formula, symmetry, case, functional, remark, result, measured
InRh₂Sn, No. 123, -, HSE, -, volume 16.5 Å³/atom, -
NiO, R-3m, -2.25% uniaxial strain along [11-20], SevenNet-l3i5 (machine-learned potential), -, "highest zone-centre vibration of the computed cell 394.8 cm⁻¹; energy relative to the unstrained cell 2.972 meV/atom; uniaxial stress, positive in tension -4.462 GPa", -
CsLiNaSb, No. 160, -, PET-OMAD-S+D3(BJ) (machine-learned potential), -, shear modulus (Hill average) 6.31 GPa; Young's modulus (Hill average) 16.62 GPa; elastic constant C11 41.35 GPa; elastic constant C12 7.82 GPa; elastic constant C13 4.54 GPa; elastic constant C33 24.59 GPa, -
Ba2PtZn, Amm2, -, GGA-PBEsol, -, lowest optical phonon at the zone centre (negative if imaginary) 52.08 cm⁻¹; electron-phonon coupling constant λ 0.411; electrons' mean free path at 300 K 4.527 nm, -
ZrSSe, P21/m, -0.75% biaxial strain in the (100) plane, rVV10, -, volume 24.5 Å³/atom, -
GeBi2Te4, R-3m, at 1.5 GPa, GFN1-xTB (tight binding), without LO-TO splitting, highest zone-center phonon 181 cm-1, "GeBi2Te4 (R-3m) at ambient pressure: highest zone-centre phonon 159.8 cm⁻¹ (single crystal, 4 K, Raman scattering)"
CoO₂Se₂Sr₂Zn, No. 156, -, HISS, not the ground state, calculated band gap 3.25 eV, -
Ag₃Hf₂TiZr₆, No. 65, "+3% biaxial strain in the (001) plane, other dimensions held", HSE, -, "density of states within about 0.4 eV of the Fermi level 0.732 states/eV per atom; energy relative to the unstrained cell 24.51 meV/atom; mean in-plane stress, positive in tension 5.914 GPa", -
BiBr₂H, No. 194, -, r2SCAN+D3(BJ), -, density 6.483 g/cm³; mean distance to the nearest neighbour 2.642 Å; lattice constant a 3.909 Å; lattice constant c 14.32 Å; mean distance from the Bi site to its 3 nearest neighbours 2.257 Å, -
AgGaZr₄, No. 97, -1.6% uniaxial strain along [100], HSE, -, density of states within about 0.2 eV of the Fermi level 0.815 states/eV per atom, -
CaGePdZn, No. 160, -, GGA-PBEsol, -, elastic constant C13 33.29 GPa; elastic constant C33 76.19 GPa; elastic constant C44 21.26 GPa; Drude plasma energy (mean over directions) 4.795 eV; Drude plasma energy (in the basal plane) 5.171 eV; Drude plasma energy (along c) 3.937 eV, -
CClO₂Pb, No. 12, -, r²SCAN, -, lattice constant a 5.933 Å; lattice constant b 5.902 Å; lattice constant c 9.471 Å; density 5.769 g/cm³; mean distance to the nearest neighbour 1.857 Å; β of the conventional cell 95.62 °, "a = 5.941, b = 5.871, c = 9.421 Å (powder X-ray diffraction, on the paper's own axes)"
Cs2SrPbBi2, P-4m2, -, PBEsol+D3, -, density of states within about 0.2 eV of the Fermi level 0.245 states/eV per atom, -
Al₄GaNP₄, No. 1, -, r2SCAN+D3(BJ), -, mean electronic relative permittivity 7.700; long-wavelength refractive index (mean over directions) 2.775, -
ordered Ba₀.₂₅Sr₀.₅Ca₀.₂₅Se, No. 10, -3% uniaxial strain along [100], GGA-PBEsol, -, volume 29.7 Å³/atom, -
O₃SrZr, No. 62, +1% biaxial strain in the (001) plane, GGA-PBEsol, -, lowest optical phonon at the zone centre (negative if imaginary) 93.42 cm⁻¹; mean electronic relative permittivity 4.668; long-wavelength refractive index (mean over directions) 2.161, -
WInO4, Cmmm, +2% biaxial strain in the (001) plane, DFT-LDA, -, "density of states within about 0.2 eV of the Fermi level 0.232 states/eV per atom; energy relative to the unstrained cell 8.979 meV/atom; mean in-plane stress, positive in tension 6.324 GPa", -
AlAuSe₂, No. 84, -, vdW-DF2, -, lowest optical phonon at the zone centre (negative if imaginary) 40.43 cm⁻¹, -
BeZn5S3Te3, P3m1, -, r2SCAN+D4, -, calculated band gap 0.77 eV, -
ordered Mg₀.₅Zn₀.₅Se₀.₅S₀.₅, No. 1, "+2.4% biaxial strain in the (001) plane, other dimensions held", GGA-PBEsol, -, "energy relative to the unstrained cell 10.00 meV/atom; mean in-plane stress, positive in tension 2.909 GPa", -
As₂Li₃Y, No. 164, -, LC-ωPBE, -, calculated band gap 4.67 eV, -
Cl₅FFrPt, No. 8, -, GGA-PBEsol, -, density 4.669 g/cm³; mean distance to the nearest neighbour 2.355 Å; lattice constant a 11.40 Å; lattice constant b 6.619 Å; lattice constant c 6.966 Å; β of the conventional cell 123.7 °, -
V3Cu2, I4/mmm, -, HSE, -, lowest optical phonon at the zone centre (negative if imaginary) 116.8 cm⁻¹, -
B2NP, P-4m2, -, PET-OMat-S (machine-learned potential), without LO-TO splitting, highest zone-center phonon 901 cm-1, -
Al₂Ba₂Se₅, No. 164, -, HSE06+D3, -, calculated smallest direct gap 2.679 eV, -
GaIrRhSc, No. 216, -, HSE, without LO-TO splitting, highest zone-center phonon 286 cm-1, -
BGaTi, No. 187, +0.5% biaxial strain in the (0001) plane, r²SCAN, -, lowest optical phonon at the zone centre (negative if imaginary) 95.44 cm⁻¹, -
F₆LiV, No. 12, -, GGA-PBEsol, doubtful: two programs disagree under PBEsol, volume 13.5 Å³/atom, -
AgAu₃Zn₄, No. 166, +3.38% shear strain between [0001] and [11-20], HSE, -, calculated band gap 0.00 eV, -
Ba3PtO4, I4/mmm, -, r2SCAN+rVV10, -, formation energy -2.35 eV/atom, -
ordered Ga₀.₂₅Al₀.₇₅As, No. 156, on the lattice of InAl3As4, HSE, -, calculated band gap 1.61 eV, "unstrained Ga0.25Al0.75As (alloy, F-43m): band gap 2.0 eV (300 K, indirect, Schottky barrier photoresponse)"
AgCu₂PS₄, No. 31, +0.8% uniaxial strain along [010], GGA-PBEsol, -, volume 18.0 Å³/atom, -